Computed values

At the SevenNet-0 (machine-learned potential) level, Mg2PBr in R3m, no. 160 shows an average volume per atom of 27.4 Å³/atom. According to DFT (LDA), TaMoSb2Cl2 in P-6m2 has an average volume per atom of 20.1 Å³/atom. According to DFT (r2SCAN), Pb2ZrHfO6 in R3m, no. 160 (uniaxially strained by +0.8% along [0001]) has an average volume per atom of 14.5 Å³/atom. According to DFT (PBE), ZnSnO3 in Pnma has an average volume per atom of 11.5 Å³/atom. According to DFT (PBE), InPbSi in P6_3/mmc, no. 194 (external pressure of 1 GPa) has an average volume per atom of 24.7 Å³/atom. Measurements on unstrained FeZn13 (C2/m) find a volume of 14.66 Å³/atom (293 K, diffraction). At the MACE-MPA-0 (machine-learned potential) level, FeZn13 in C2/m (+1% biaxial strain in the (001) plane) shows an average volume per atom of 14.7 Å³/atom. According to DFT (r2SCAN), PbSnSTe in Pmm2, no. 25 (under biaxial strain of -0.5% in the (001) plane) has an average volume per atom of 31.0 Å³/atom. At the PET-OMAD-S+D3(BJ) (machine-learned potential) level, LiInBr2I2 in P2/m, no. 10 (under biaxial strain of -1% in the (100) plane) shows an average volume per atom of 27.9 Å³/atom. At the PET-MAD-S 1.6 (machine-learned potential) level, Rb2PbZnBr6 in P4/mmm, no. 123 (external pressure of 1.5 GPa) shows an average volume per atom of 33.6 Å³/atom. According to DFT (PBEsol), MgInAlO4 in R3m, no. 160 (external pressure of 6 GPa) has an average volume per atom of 10.8 Å³/atom. According to PBE+D3(BJ), In4Te2SeS in P3m1 has an average volume per atom of 31.4 Å³/atom. According to DFT (r2SCAN), ScAlGeO in R-3m, no. 166 has an average volume per atom of 16.2 Å³/atom. At the MACE-MPA-0 (machine-learned potential) level, BaCo2CN in Fmmm, no. 69 (under biaxial strain of -3% in the (001) plane) shows an average volume per atom of 16.5 Å³/atom. According to PET-OMat-S (machine-learned potential), Li3Ga in Fm-3m, no. 225 has an average volume per atom of 16.0 Å³/atom. At the DFT (LDA) level, AgCuSn in I4mm, no. 107 (external pressure of 16 GPa) shows an average volume per atom of 15.1 Å³/atom. At the PET-OMAD-S (machine-learned potential) level, Ga5AlAs6 in P3m1, no. 156 (under biaxial strain of +1.2% in the (0001) plane) shows an average volume per atom of 23.2 Å³/atom. When Sb (R-3m) is measured, the volume is 30.14 Å³/atom (diffraction). At the vdW-DF level, bcc Sb shows an average volume per atom of 29.9 Å³/atom. At the PBE+D3(BJ) level, VSSe in P-6m2, no. 187 shows an average volume per atom of 17.8 Å³/atom. At the DFT (PBE) level, CrPAs in C2/m, no. 12 shows an average volume per atom of 14.0 Å³/atom. At the DFT (PBEsol) level, CdSnPAs in R3m (-1.6% uniaxial strain along [0001]) shows an average volume per atom of 26.6 Å³/atom. According to DFT (PBE), HfTiO4 in P-4m2, no. 115 has an average volume per atom of 10.8 Å³/atom. According to MACE-MPA-0 (machine-learned potential), CuPt-ordered Ga2SbAs has an average volume per atom of 26.8 Å³/atom. According to PET-MAD-S 1.6 (machine-learned potential), GaBAs2 in R3m, no. 160 (external pressure of 12 GPa) has an average volume per atom of 16.2 Å³/atom. At the PBE+D3 level, CuAu-I ordered InGaAs2 in P-4m2 shows an average volume per atom of 26.0 Å³/atom.